DFT results

| formula | space group | system | functional | remark | result | experiment |
|---|---|---|---|---|---|---|
| B20 CoSi | P213 | (001) surface, 4.4 Å film | PET-OMat-S (machine-learned potential) | - | surface energy γ 1.9 J/m2 | - |
| Ga3Mg3K2 | R3m | neutral Mg-site vacancy (V_Mg) (next to 4 Ga, 4 K and 6 Mg), 32-atom cell, from the pure elements | PET-OMAD-S (machine-learned potential) | - | E_form -0.1 eV | - |
| karrooite (MgTi2O5) | Cmcm | (001) surface, 5.0 Å film | PBEsol | - | electron affinity 3.2 eV | - |
| CoRh (10-10) surface | P6_3/mmc | 9.2 Å film | PBE | - | net magnetization 1.2 μB/atom | - |
| NiFe5C2 | C2 | - | PBEsol | - | electronic density of states near the Fermi level (within about 0.4 eV) 0.911 states/eV per atom; near-EF spin polarization -37.28 %; maximum local spin moment 1.655 Bohr magnetons; Ni3C–Fe3C mixing energy (R-3c endmembers as reference) 23.77 meV atom⁻¹ | - |
| MgSiO3 (11-20) surface | R3c | 7.3 Å film | r²SCAN+rVV10 | - | electron affinity 2.7 eV | - |
| WNbSe3Te | P3m1 | neutral antisite Nb on the Te sublattice (Nb_Te), 24-atom cell | PBE+D3(BJ) | - | average outward displacement of the defect's nearest neighbors -0.075 angstrom; max. displacement of host atoms 0.200 angstrom | - |
| wurtzite GaP (11-20) surface | - | 7.8 Å film | PBEsol | - | VBM depth below vacuum 5.6 eV | GaP (F-43m): ionisation energy 6 eV (approximate) |
| PbZnSSe | P3m1 | (11-20) surface, 3.9 Å film | PBEsol | doubtful: it includes the strain energy of another functional's geometry | surface energy γ 0.2 J/m2 | - |
| GaAl4P5 | I-4m2 | (100) surface, 7.8 Å film | r2SCAN | - | VBM depth below vacuum 6.0 eV | - |
| AlSc4N5 (010) surface | Immm | 6.7 Å film | PBEsol | - | surface energy γ 1.3 J/m2 | - |
| In5Al3P7As | Cm | - | SevenNet-0 (machine-learned potential) | - | heat of formation -0.4 eV/atom | - |
| TiHf | Cm | neutral Ti-site vacancy (V_Ti) (site 3 of 3), 36-atom cell, Hf-rich | PET-MAD-S 1.6 (machine-learned potential) | - | E_form 2.0 eV | - |
| Cu2CaSrO4 | P4/mmm | neutral antisite Ca on the Sr sublattice (Ca_Sr), 32-atom cell | PBE | - | average outward displacement of the defect's nearest neighbors -0.069 angstrom; max. displacement of host atoms 0.072 angstrom | - |
| monoclinic AlGaO3 | C2/m | (100) surface, 20.9 Å film | PBE | - | VBM depth below vacuum 6.9 eV | - |
| Nb3B2 | P4/mbm | (100) surface, 9.3 Å film | PBE | - | electronic density of states near the Fermi level (within about 0.2 eV) 0.547 states/eV per atom | - |
| ZrWN2O2 | Pc | - | LAK | doubtful | directionally averaged hole effective mass (harmonic mean) 1.480 m0 | - |
| Sb2Se2Te | R3m | sheet, 1 layer | LDA | doubtful | VBM depth below vacuum 5.5 eV | - |
| GaInSb2 | P3m1 | neutral antisite In on the Ga sublattice (In_Ga) (site 3 of 3), 36-atom cell | PBE | - | calculated occupied-unoccupied gap 0.000 eV | - |
| HfSSe | P3m1 | substitutional Sb on the S site (Sb_S) (site 3 of 3), 1 in 12 | PBE+D3(BJ) | doubtful | cell spin magnetic moment 0.285 Bohr magnetons; maximum local spin moment 0.065 Bohr magnetons | - |
| 4H-SnS2 | - | sheet, 2 layers | PBEsol+D3(BJ) | - | VBM depth below vacuum 6.6 eV | SnS2 (P-3m1): ionisation energy 6.54 eV |
| NbMnP2 (10-10) surface | P-3m1 | 11.5 Å film | optB86b-vdW | - | net magnetization 0.6 μB/atom | - |
| Al2PAs (11-20) surface | R3m | 9.9 Å film | PBEsol | - | surface energy γ 0.9 J/m2 | - |
| cubic GeTe | - | - | MACE-MPA-0 (machine-learned potential) | - | mean atomic volume 27 Å³/atom | volume 27.16 Å³/atom (diffraction) |
| MgBrI | P3m1 | sheet, 3 layers | PBE+D3(BJ) | doubtful | electron affinity 2.9 eV | - |
| silver subfluoride (Ag2F) | P-3m1 | - | PBEsol | - | heat of formation -0.7 eV/atom | formation enthalpy -211 kJ/mol (298.15 K) |
| rock-salt CsBr | Fm-3m | - | PBEsol | - | bulk modulus K 13 GPa | CsBr (Pm-3m): bulk modulus 15.8 GPa (295 K, average of room-temperature measurements in Landolt-Börnstein) |
| InSc3YN5 | Cm | neutral N-site vacancy (V_N) (next to 4 Sc and 2 Y), 30-atom cell | PBEsol | - | average outward displacement of the defect's nearest neighbors 0.086 angstrom; max. displacement of host atoms 0.127 angstrom | - |
| BiSb3Se3Te3 | Pm | sheet, 3 layers | r²SCAN+D3(BJ) | doubtful | electron affinity 4.2 eV | - |
| YAlO3 (11-20) surface | P3m1 | 5.0 Å film | HSE06@PBE | - | calculated Eg^dir 5.105 eV | - |
| delta-Ni2Al3 | - | substitutional Si on the Al site (Si_Al) (6-fold site), 1 in 18 | PBEsol | - | electronic density of states near the Fermi level (within about 0.4 eV) 0.269 states/eV per atom | - |
| Al4CuTi | I-4m2 | substitutional Pt on the Cu site (Pt_Cu), 1 in 4 | PBE | - | electronic density of states near the Fermi level (within about 0.4 eV) 0.427 states/eV per atom | - |